Calculated properties

crystal & symmetry & method & remark & result & expt. \\
\hline
AlInRb$_{6}$O$_{6}$ & Cm, No. 8 & SevenNet-l3i5 (machine-learned potential) & - & shear modulus (Hill average) 8.79 GPa; Young's modulus (Hill average) 24.17 GPa & - \\
PtSnS$_{4}$ & C2/m, No. 12 & PET-MAD-S 1.6+D3(BJ) (machine-learned potential) & - & shear modulus (Hill average) 26.73 GPa; Young's modulus (Hill average) 66.73 GPa; Poisson's ratio (Hill average) 0.248 & - \\
ZnHgSeTe & Pmm2 & DFT (PBE) & doubtful & shear modulus (Hill average) 17.53 GPa; Young's modulus (Hill average) 46.32 GPa; Poisson's ratio (Hill average) 0.322; longitudinal speed of sound in a polycrystal 3.190 km/s; transverse speed of sound in a polycrystal 1.636 km/s; elastic Debye temperature 175.7 K & - \\
Sn$_{2}$GeSiO$_{8}$ & I-4, No. 82 & DFT (PBEsol) & - & shear modulus (Hill average) 57.64 GPa; Young's modulus (Hill average) 157.7 GPa; elastic constant C11 363.6 GPa; elastic constant C12 201.8 GPa; elastic constant C13 132.6 GPa & - \\
Sn$_{2}$InAu & P4mm, No. 99 & PET-OMAD-S (machine-learned potential) & - & shear modulus (Hill average) 6.01 GPa; Young's modulus (Hill average) 17.46 GPa; Poisson's ratio (Hill average) 0.452; longitudinal speed of sound in a polycrystal 2.652 km/s; transverse speed of sound in a polycrystal 0.783 km/s; elastic Debye temperature 93.10 K & - \\
InCu$_{2}$AlO$_{4}$ & C2/m, No. 12 & MACE-MPA-0 (machine-learned potential) & - & shear modulus (Hill average) 51.74 GPa; Young's modulus (Hill average) 138.3 GPa; Poisson's ratio (Hill average) 0.336; longitudinal speed of sound in a polycrystal 6.111 km/s; transverse speed of sound in a polycrystal 3.036 km/s; elastic Debye temperature 439.3 K & - \\
L12 Pt3Fe & Pm-3m & PET-OMat-S (machine-learned potential) & not the ground state & shear modulus (Hill average) 80.54 GPa; Young's modulus (Hill average) 213.6 GPa; elastic constant C11 275.8 GPa; elastic constant C12 169.1 GPa; elastic constant C44 106.1 GPa & - \\
Ga$_{6}$SbPSe$_{4}$ & C2/m, No. 12 & PET-MAD-S 1.6 (machine-learned potential) & - & shear modulus (Hill average) 26.94 GPa; Young's modulus (Hill average) 70.04 GPa; Poisson's ratio (Hill average) 0.300; longitudinal speed of sound in a polycrystal 3.941 km/s; transverse speed of sound in a polycrystal 2.108 km/s; elastic Debye temperature 257.2 K & - \\
galena (PbS) & Fm-3m, No. 225 & DFT (PBE) & - & shear modulus (Hill average) 30.39 GPa; Young's modulus (Hill average) 76.57 GPa; elastic constant C11 126.1 GPa; elastic constant C12 16.69 GPa; elastic constant C44 20.06 GPa; Poisson's ratio (Hill average) 0.260 & shear modulus 33 GPa (cubic, polycrystal, 293 K, isotropic average from single-crystal data), Young's modulus 71.5 GPa (galena), C11 127 GPa (galena, single crystal, 298 K), C12 29.8 GPa (300 K), C44 23 GPa (300 K), Poisson's ratio 0.28 (300 K, ultrasonic pulse-echo) \\
MoRu2Ni2Al4 & P3m1 & PET-OMat-S (machine-learned potential) & - & shear modulus (Hill average) 16.72 GPa; Young's modulus (Hill average) 48.15 GPa; elastic constant C11 146.7 GPa; elastic constant C12 135.4 GPa; elastic constant C13 116.0 GPa; elastic constant C33 174.8 GPa & - \\
alpha-cristobalite SiO$_{2}$ & P4$_{1}$2$_{1}$2, No. 92 & DFT (PBE) & - & shear modulus (Hill average) 41.27 GPa; Young's modulus (Hill average) 64.15 GPa; energy relative to the P213 structure -2.23 meV/atom & shear modulus 39.1 GPa (α-cristobalite, 298 K, Voigt-Reuss-Hill average), Young's modulus 65.2 GPa (single crystal, Brillouin scattering) \\
B$_{2}$NP & P-6m2, No. 187 & PBE+D3(BJ) & - & shear modulus (Hill average) 44.05 GPa; Young's modulus (Hill average) 113.6 GPa; elastic constant C11 444.6 GPa; elastic constant C12 232.7 GPa; elastic constant C13 -2.52 GPa; elastic constant C33 30.07 GPa & - \\